| Compound | Space group | Case | Theory | Result | experiment |
|---|---|---|---|---|---|
| PtPdCo2 | C2/m | - | SevenNet-0 (machine-learned potential) | shear modulus (Hill average) 67.60 GPa; Young's modulus (Hill average) 180.7 GPa; Poisson's ratio (Hill average) 0.336; longitudinal speed of sound in a polycrystal 4.609 km/s; transverse speed of sound in a polycrystal 2.289 km/s; elastic Debye temperature 321.3 K | - |
| Hf4TiTa5Si6 | P3 | - | PET-OMAD-S (machine-learned potential) | shear modulus (Hill average) 77.13 GPa; Young's modulus (Hill average) 200.4 GPa; elastic constant C11 298.4 GPa; elastic constant C12 142.9 GPa; elastic constant C13 73.86 GPa; elastic constant C33 320.9 GPa | - |
| ZnCl2 | R-3m | - | PET-OMAD-S+D3(BJ) (machine-learned potential) | shear modulus (Hill average) 13.59 GPa; Young's modulus (Hill average) 35.19 GPa; elastic constant C11 84.50 GPa; elastic constant C12 31.74 GPa; elastic constant C13 11.15 GPa; elastic constant C33 27.53 GPa | - |
| zinc-blende GaAs | F-43m | - | GFN1-xTB (tight binding) | shear modulus (Hill average) 29.78 GPa; Young's modulus (Hill average) 75.84 GPa; elastic constant C11 83.79 GPa; elastic constant C12 41.77 GPa; elastic constant C44 37.62 GPa; Poisson's ratio (Hill average) 0.273 | shear modulus = 46.6 GPa, Young's modulus = 119 GPa (single crystal), C11 = 118.8 GPa (single crystal, 293 K, ultrasonic), C12 = 53.8 GPa (zinc blende, 300 K), C44 = 59.4 GPa (zinc blende), Poisson's ratio = 0.24 |
| SnSi5 | P3m1 | on the lattice of GeSi5 | DFT (LDA) | shear modulus (Hill average) 48.84 GPa; Young's modulus (Hill average) 128.2 GPa; elastic constant C11 179.2 GPa; elastic constant C12 88.97 GPa; elastic constant C13 69.18 GPa; elastic constant C33 211.0 GPa | - |
| HfZr3N4 | R-3m | - | PET-MAD-S 1.6 (machine-learned potential) | shear modulus (Hill average) 131.2 GPa; Young's modulus (Hill average) 326.0 GPa; elastic constant C11 376.3 GPa; elastic constant C12 110.1 GPa; elastic constant C13 146.2 GPa; elastic constant C33 338.4 GPa | - |
| GaAlP2 | Pmn2_1 | - | DFT-PBEsol | shear modulus (Hill average) 47.86 GPa; Young's modulus (Hill average) 121.0 GPa; Poisson's ratio (Hill average) 0.264; Vickers hardness (empirical estimate) 7.227 GPa; longitudinal speed of sound in a polycrystal 6.785 km/s | - |
| Ga3P2As | Imm2 | cell parameters taken from In3P2As | GFN1-xTB (tight binding) | shear modulus (Hill average) 26.18 GPa; Young's modulus (Hill average) 59.86 GPa; Poisson's ratio (Hill average) 0.143; longitudinal speed of sound in a polycrystal 4.211 km/s; transverse speed of sound in a polycrystal 2.717 km/s; elastic Debye temperature 296.0 K | - |
| Pd4FePt3 | I4/mmm | - | EAM (force field) | shear modulus (Hill average) 68.53 GPa; Young's modulus (Hill average) 188.7 GPa; elastic constant C11 362.8 GPa; elastic constant C12 172.4 GPa; elastic constant C13 227.3 GPa; elastic constant C33 312.5 GPa | - |
| LaN | Fm-3m | cell parameters taken from TmN | PET-OMat-S (machine-learned potential) | shear modulus (Hill average) 48.67 GPa; Young's modulus (Hill average) 138.7 GPa; elastic constant C11 557.6 GPa; elastic constant C12 180.8 GPa; elastic constant C44 9.95 GPa; Poisson's ratio (Hill average) 0.425 | - |
| CSi2O6 | C2 | - | MACE-MPA-0 (machine-learned potential) | shear modulus (Hill average) 68.37 GPa; Young's modulus (Hill average) 163.5 GPa; Poisson's ratio (Hill average) 0.196; longitudinal speed of sound in a polycrystal 8.000 km/s; transverse speed of sound in a polycrystal 4.920 km/s; elastic Debye temperature 733.0 K | - |
| Ba2ZrTaO6 | P4/mmm | - | MACE-MPA-0 (machine-learned potential) | shear modulus (Hill average) 75.39 GPa; Young's modulus (Hill average) 193.6 GPa; elastic constant C11 245.0 GPa; elastic constant C12 112.8 GPa; elastic constant C13 88.06 GPa; elastic constant C33 275.5 GPa | - |
| Mo3Co3Ge2Si | P-6 | - | MACE-MPA-0 (machine-learned potential) | shear modulus (Hill average) 75.14 GPa; Young's modulus (Hill average) 202.5 GPa; elastic constant C11 302.0 GPa; elastic constant C12 162.5 GPa; elastic constant C13 196.9 GPa; elastic constant C33 276.2 GPa | - |
| Rb4PBr | P-6m2 | - | PET-MAD-S 1.6 (machine-learned potential) | shear modulus (Hill average) 5.04 GPa; Young's modulus (Hill average) 13.31 GPa; elastic constant C11 24.95 GPa; elastic constant C12 20.35 GPa; elastic constant C13 3.87 GPa; elastic constant C33 16.22 GPa | - |
| Ag2ScAlO4 | P-3m1 | - | SevenNet-0 (machine-learned potential) | shear modulus (Hill average) 39.52 GPa; Young's modulus (Hill average) 107.6 GPa; elastic constant C11 193.6 GPa; elastic constant C12 77.20 GPa; elastic constant C13 75.63 GPa; elastic constant C33 360.8 GPa | - |
| KAg2NbS4 | I-42m | - | DFT-PBE | shear modulus (Hill average) 6.69 GPa; Young's modulus (Hill average) 18.75 GPa; elastic constant C11 54.12 GPa; elastic constant C12 41.29 GPa; elastic constant C13 30.58 GPa | - |
| Ga2AlBAs4 | Cm | - | MACE-MPA-0 (machine-learned potential) | shear modulus (Hill average) 35.31 GPa; Young's modulus (Hill average) 91.18 GPa; Poisson's ratio (Hill average) 0.291; Vickers hardness (empirical estimate) 5.332 GPa; longitudinal speed of sound in a polycrystal 5.059 km/s; transverse speed of sound in a polycrystal 2.746 km/s | - |
| wurtzite ZnSe | P6_3mc | - | Stillinger-Weber (force field) | shear modulus (Hill average) 27.08 GPa; Young's modulus (Hill average) 71.01 GPa; elastic constant C11 100.5 GPa; elastic constant C12 45.31 GPa; elastic constant C13 42.39 GPa; elastic constant C33 103.1 GPa | ZnSe (F-43m): shear modulus = 29.1 GPa, Young's modulus = 70.9 GPa |
| AgNaCl2 | R-3m | - | PET-OMat-S (machine-learned potential) | shear modulus (Hill average) 8.45 GPa; Young's modulus (Hill average) 23.28 GPa; elastic constant C11 46.57 GPa; elastic constant C12 26.76 GPa; elastic constant C13 24.51 GPa; elastic constant C33 42.63 GPa | - |
| Ga3AlP3Sb | P3m1 | cell parameters taken from Ga3AlAs3Sb | DFT-PBEsol | shear modulus (Hill average) 35.54 GPa; Young's modulus (Hill average) 84.91 GPa; elastic constant C11 93.02 GPa; elastic constant C12 27.71 GPa; elastic constant C13 13.45 GPa; elastic constant C33 122.3 GPa | - |
| zinc blende AlP | - | cell parameters taken from GaP | DFT-PBEsol | shear modulus (Hill average) 45.62 GPa; Young's modulus (Hill average) 117.8 GPa; elastic constant C11 134.2 GPa; elastic constant C12 73.61 GPa; elastic constant C44 60.06 GPa | - |
| zinc blende ZnS | F-43m | - | DFT (LDA) | shear modulus (Hill average) 36.93 GPa; Young's modulus (Hill average) 96.85 GPa; elastic constant C11 115.6 GPa; elastic constant C12 70.58 GPa; elastic constant C44 51.42 GPa | shear modulus = 31.2 GPa (β), Young's modulus = 74 GPa (polycrystal, standard CVD), C11 = 104.6 GPa (zincblende, 300 K), C12 = 65.3 GPa (zincblende, 300 K), C44 = 46.2 GPa (cubic ZnS structure) |
| ZrN | Fm-3m | cell parameters taken from TiN | PET-OMat-S (machine-learned potential) | shear modulus (Hill average) 168.6 GPa; Young's modulus (Hill average) 464.8 GPa; elastic constant C11 1363 GPa; elastic constant C12 275.1 GPa; elastic constant C44 55.36 GPa; Poisson's ratio (Hill average) 0.379 | unstrained ZrN (cubic rocksalt, Fm-3m): shear modulus = 157 GPa; unstrained ZrN (fcc, Fm-3m): Young's modulus = 510 GPa |
| Al4PN3 | P-43m | - | PET-OMAD-S (machine-learned potential) | shear modulus (Hill average) 71.63 GPa; Young's modulus (Hill average) 186.6 GPa; elastic constant C11 216.3 GPa; elastic constant C12 128.1 GPa; elastic constant C44 99.13 GPa; Poisson's ratio (Hill average) 0.302 | - |
| In2AsSb | P-4m2 | - | DFT-PBE | shear modulus (Hill average) 20.82 GPa; Young's modulus (Hill average) 53.55 GPa; elastic constant C11 72.64 GPa; elastic constant C12 20.52 GPa; elastic constant C13 32.14 GPa; elastic constant C33 60.55 GPa | - |
| FeCo2Ni | P4/mmm | - | EAM (force field) | shear modulus (Hill average) 57.15 GPa; Young's modulus (Hill average) 153.3 GPa; elastic constant C11 191.9 GPa; elastic constant C12 145.0 GPa; elastic constant C13 146.7 GPa; elastic constant C33 190.3 GPa | - |
| B2 FeCo | Pm-3m | - | MEAM (force field) | shear modulus (Hill average) 83.08 GPa; Young's modulus (Hill average) 220.8 GPa; elastic constant C11 254.4 GPa; elastic constant C12 195.7 GPa; elastic constant C44 161.3 GPa; Poisson's ratio (Hill average) 0.329 | - |
| CsCdBr3 | Pm-3m | cell parameters taken from CsPbBr3 | MACE-MPA-0 (machine-learned potential) | shear modulus (Hill average) 3.32 GPa; Young's modulus (Hill average) 8.94 GPa; elastic constant C11 10.69 GPa; elastic constant C12 9.34 GPa; elastic constant C44 8.10 GPa; Poisson's ratio (Hill average) 0.348 | unstrained CsCdBr3 (hexagonal, P63/mmc): shear modulus = 4.5 GPa (G44 = G55 component) |
| TiNbSi4 | Amm2 | - | SevenNet-0 (machine-learned potential) | shear modulus (Hill average) 40.92 GPa; Young's modulus (Hill average) 112.2 GPa | - |
| MnSe | Cmc2_1 | - | DFT-r2SCAN | shear modulus (Hill average) 14.37 GPa; Young's modulus (Hill average) 39.47 GPa; largest spin moment on one atom 4.262 μB; Poisson's ratio (Hill average) 0.374; longitudinal speed of sound in a polycrystal 4.006 km/s; transverse speed of sound in a polycrystal 1.798 km/s | - |
| AgY2Zn8In | Pmmm | - | PET-MAD-S 1.6 (machine-learned potential) | shear modulus (Hill average) 41.27 GPa; Young's modulus (Hill average) 105.5 GPa; Poisson's ratio (Hill average) 0.278; longitudinal speed of sound in a polycrystal 4.329 km/s; transverse speed of sound in a polycrystal 2.401 km/s; elastic Debye temperature 304.6 K | - |
| CuAu-ordered AlGaAs2 | P-4m2 | - | DFT-PBEsol | shear modulus (Hill average) 40.41 GPa; Young's modulus (Hill average) 102.0 GPa; energy relative to the Pmn21 structure -7.21 meV/atom | - |